Calculated properties

Rb₂KSbS₄ [I4̄2m, no. 121] was studied in r²SCAN+rVV10, where its volume equals 30.3 Å³/atom.

K₃BeCl₅ [I4/mcm, no. 140] was studied in r²SCAN+rVV10, where its volume equals 25.1 Å³/atom.

CsCdZnCl5 [C2/c] was studied in r²SCAN+rVV10, where its volume equals 28.9 Å³/atom.

Within r²SCAN, Y2Rh2Ir3B4 [Fmmm] is found to have a volume of 13.6 Å³/atom.

TlNpSn2Cl8 [P-1] was studied in r²SCAN+U, where its volume equals 32.6 Å³/atom.

PrMo₆S₈ [R3̄, no. 148] was studied in r²SCAN, where its volume equals 18.7 Å³/atom.

Pr3Os [Pnma] was studied in r²SCAN, where its volume equals 30.4 Å³/atom.

ErCd₃ [Cmcm, no. 63] was studied in r²SCAN, where its volume equals 22.8 Å³/atom.

Within r²SCAN, La₃Cu₂ [I4/mmm, no. 139] is found to have a volume of 27.0 Å³/atom.

Within r²SCAN, K₂AgSnF₈ [P1̄, no. 2] is found to have a volume of 17.4 Å³/atom.

Ag₃Au₄Zn₂ [C2/m, no. 12] was studied in r²SCAN, where its volume equals 16.7 Å³/atom.

Within r²SCAN, CaTiOsO6 [C2] is found to have a volume of 12.6 Å³/atom.

Ti₄WRu₃ [P4/mmm, no. 123] was studied in r²SCAN, where its volume equals 14.8 Å³/atom.

Ta3VRu4 [Pmmm] was studied in r²SCAN, where its volume equals 15.3 Å³/atom.

Within r²SCAN, Sr₃Ge₅ [Fdd2, no. 43] is found to have a volume of 27.0 Å³/atom.

Within r²SCAN, SrGeO3 [R-3] is found to have a volume of 12.8 Å³/atom. Experiment gives SrGeO3 (C2/c) a volume of 15.91 Å³/atom (293 K, diffraction).

Within r²SCAN, Hf2ZrRh3 [P4/mmm] is found to have a volume of 17.4 Å³/atom.

Pd₃CuAg₂ [Cmmm, no. 65] was studied in r²SCAN, where its volume equals 15.1 Å³/atom.

Within r²SCAN, BaLaPd₈B₂ [P6/mmm, no. 191] is found to have a volume of 16.9 Å³/atom.

Mg₂ZnIn [Pmmm, no. 47] was studied in r²SCAN, where its volume equals 20.1 Å³/atom.

FeNi3As2 [P-1] was studied in r²SCAN, where its volume equals 12.5 Å³/atom.

Y₂CuZn₂ [Immm, no. 71] was studied in r²SCAN, where its volume equals 20.4 Å³/atom.

V₃MnRu₂ [P4/mmm, no. 123] was studied in r²SCAN, where its volume equals 13.3 Å³/atom.

Fe₃Ni₂Ir [Cmmm, no. 65] was studied in r²SCAN, where its volume equals 11.9 Å³/atom.

Ca₈Mg₂Sn [Immm, no. 71] was studied in r²SCAN, where its volume equals 35.8 Å³/atom.

Within r²SCAN+U+rVV10, FeSn₂O₂Cl₂ [C2/m, no. 12] is found to have a volume of 19.4 Å³/atom.

Rh₅Al₂As [Pbam, no. 55] was studied in r²SCAN, where its volume equals 13.7 Å³/atom.

Zr₁₂Al₃Sb [Pmmm, no. 47] was studied in r²SCAN, where its volume equals 21.5 Å³/atom.

SrAgSi2 [Cmcm] was studied in r²SCAN, where its volume equals 21.2 Å³/atom.

Sc₂IrPt₃Ge₄ [P4̄m2, no. 115] was studied in r²SCAN, where its volume equals 17.3 Å³/atom.

YAu₂Al [R3̄m, no. 166] was studied in r²SCAN, where its volume equals 20.2 Å³/atom.

Th₂Cr₂C₃ [C2/m, no. 12] was studied in r²SCAN, where its volume equals 14.8 Å³/atom.